First-principles data

With r²SCAN, we obtain for NaLiOs2O6 (R32) a max. atomic moment of 0.96 μB, a magnetisation μ_0M of 0.00 T and an energy gain of the FM state over the most stable alternative spin configuration of -175 meV per magnetic atom. With r²SCAN, we obtain for AgRe2O8 (silver rhenium oxide) (P-1) (remark: the magnetic order is undecided) a max. atomic moment of 0.51 μB, a magnetisation μ_0M of 0.06 T and an energy gain of the FM state over the most stable alternative spin configuration of 0.0 meV per magnetic atom. Calculations on TiAl2 intermetallic (P4/mmm) with r²SCAN yield a max. atomic moment of 0.24 μB, a magnetisation μ_0M of 0.02 T, a Fermi-level spin polarization magnitude of 0.0 % and an energy gain of the FM state over the most stable alternative spin configuration of 3 meV per magnetic atom. Calculations on PbFe4S7 (P1) with r²SCAN yield a max. atomic moment of 3.38 μB, a magnetisation μ_0M of 0.00 T and an energy gain of the FM state over the most stable alternative spin configuration of -498 meV per magnetic atom. With r²SCAN, we obtain for Th2Fe15Al2 intermetallic (R-3m) a max. atomic moment of 2.77 μB, a magnetisation μ_0M of 1.54 T, a Fermi-level spin polarization magnitude of 50 % and an energy gain of the FM state over the most stable alternative spin configuration of 179 meV per magnetic atom. Calculations on RbIrF7 (rubidium iridium fluoride) (P312) with r²SCAN yield a max. atomic moment of 1.10 μB, a magnetisation μ_0M of 0.00 T, a Fermi-level spin polarization magnitude of 0.0 % and an energy gain of the FM state over the most stable alternative spin configuration of -3 meV per magnetic atom. With r²SCAN, we obtain for URh2GaSi (uranium rhodium gallium silicide) (P4/nmm) a max. atomic moment of 2.19 μB, a magnetisation μ_0M of 0.00 T, a Fermi-level spin polarization magnitude of 0.0 % and an energy gain of the FM state over the most stable alternative spin configuration of -42 meV per magnetic atom. Experiment gives BaMnO3 (P63/mmc) an ordered moment of 1.31 μB (for Mn, 1.7 K, neutron powder diffraction). With PBE+U, we obtain for 2H-barium manganite (P6_3/mmc) a max. atomic moment of 2.64 μB, a magnetisation μ_0M of 0.00 T and an energy gain of the FM state over the most stable alternative spin configuration of -73 meV per magnetic atom. With HSE06, we obtain for KNiRuO4 (Pm) a max. atomic moment of 1.62 μB, a magnetisation μ_0M of 0.12 T and an energy gain of the FM state over the most stable alternative spin configuration of -82 meV per magnetic atom. Calculations on Ti4Co2AgIn4 intermetallic (P2/m) with r²SCAN yield a max. atomic moment of 0.92 μB, a magnetisation μ_0M of 0.00 T, a Fermi-level spin polarization magnitude of 0.0 % and an energy gain of the FM state over the most stable alternative spin configuration of -18 meV per magnetic atom. Calculations on YCu7O12 (Im-3) with r²SCAN yield a max. atomic moment of 0.76 μB, a magnetisation μ_0M of 0.00 T and an energy gain of the FM state over the most stable alternative spin configuration of -101 meV per magnetic atom. Calculations on GdCr3Si2 (gadolinium chromium silicide) (P6/mmm) with r²SCAN yield a max. atomic moment of 7.17 μB, a magnetisation μ_0M of 0.00 T, a Fermi-level spin polarization magnitude of 0.0 % and an energy gain of the FM state over the most stable alternative spin configuration of -198.1 meV per magnetic atom.